First-principles data

Task: estimate the PBEsol result for tin(II) fluoride (SnF2) [Fm-3m, #225].
Answer: volume per atom 16.0 Å³/atom
Experiment gives SnF2 (P212121) a volume of 18.11 Å³/atom (diffraction).

Q: What does PBEsol give for fluorite-type strontium chloride (starting space group Pbcn)?
A: The volume per atom is 27.5 Å³/atom.
In experiments on it, the volume is 28.23 Å³/atom (diffraction).

Q: What does MACE-MPA-0 (machine-learned potential) give for stannic oxide (SnO2) [C2221, #20]?
A: The volume per atom is 23.3 Å³/atom.
As measured, SnO2 (P42/mnm) has a volume of 11.91 Å³/atom (diffraction).

Task: estimate the r2SCAN result for CuIn [Imma].
Answer: volume per atom 17.7 Å³/atom

Task: estimate the CHGNet 0.3.0 (machine-learned potential) result for WC-type niobium mononitride.
Answer: volume per atom 11.1 Å³/atom
Measurements on NbN (P-6m2) find a volume of 10.44 Å³/atom (diffraction).

Task: estimate the SevenNet-0 (machine-learned potential) result for Ca2 O6 Ti1 Zr1 [P4/mmm, #123].
Answer: volume per atom 13.2 Å³/atom

Task: estimate the SevenNet-0 (machine-learned potential) result for bct C [I4/mmm].
Answer: volume per atom 6.0 Å³/atom
In experiments on C (Fd-3m), the volume is 5.67 Å³/atom (313 K, diffraction).

Task: estimate the r2SCAN result for I5 K1 Sn2 [I4/mcm, #140].
Answer: volume per atom 40.1 Å³/atom

Q: What does PET-MAD-S 1.6 (machine-learned potential) give for Se5 Ta2 [P2/m, #10]?
A: The volume per atom is 28.4 Å³/atom.

Q: What does PET-OMAD-S (machine-learned potential) give for zinc germanium arsenide (ZnGeAs2) [P-4m2, #115]?
A: The volume per atom is 22.5 Å³/atom.
As measured, ZnGeAs2 (I-42d) has a volume of 22.40 Å³/atom (diffraction).

Task: estimate the PBE result for C15 yttrium dialuminide.
Answer: volume per atom 20.3 Å³/atom

Q: What does PET-MAD-S 1.6 (machine-learned potential) give for CuScNF [P3m1]?
A: The volume per atom is 14.5 Å³/atom.

Q: What does PBEsol give for Nb4As3P [C2] (-1.6% biaxial strain in the (010) plane)?
A: The volume per atom is 16.5 Å³/atom.

Q: What does PBE give for ordered InP0.5Sb0.5 [R3m, #160] (at 4 GPa)?
A: The volume per atom is 29.3 Å³/atom.

Task: estimate the r2SCAN result for RuCuAl4 [Cmmm] (-0.5% biaxial strain in the (100) plane).
Answer: volume per atom 13.8 Å³/atom

Task: estimate the SCAN result for Be4SeS3 [P-43m].
Answer: volume per atom 15.1 Å³/atom

Q: What does GFN1-xTB (tight binding) give for ordered Ga0.375Al0.625As [P3m1, #156] ((11-20) plane strained biaxially by -1.2%)?
A: The volume per atom is 22.2 Å³/atom.

Q: What does PBEsol give for La1 Nd3 O14 Zr4 [R-3m, #166] ((11-20) plane strained biaxially by -3%)?
A: The volume per atom is 13.2 Å³/atom.

Task: estimate the PBE+D3(BJ) result for Ag2 Li1 [P-3m1, #164].
Answer: volume per atom 15.8 Å³/atom

Task: estimate the PET-OMat-S (machine-learned potential) result for orthorhombic PtSi [Pnma].
Answer: volume per atom 15.3 Å³/atom
In experiments on PtSi (Pnma), the volume is 14.79 Å³/atom (diffraction).

Task: estimate the r2SCAN result for Nb1 O5 W1 [I4mm, #107].
Answer: volume per atom 18.3 Å³/atom

Q: What does PBE give for Pt2 Rh1 [P-3m1, #164] ((0001) plane strained biaxially by +2.25%)?
A: The volume per atom is 15.5 Å³/atom.

Q: What does PBE give for NbTi3O8 [C2/m] (+2.4% biaxial strain in the (001) plane)?
A: The volume per atom is 11.3 Å³/atom.

Task: estimate the PBEsol result for CuAu-ordered GaAs0.5P0.5 [P-4m2, #115] ((001) plane strained biaxially by -3%).
Answer: volume per atom 20.6 Å³/atom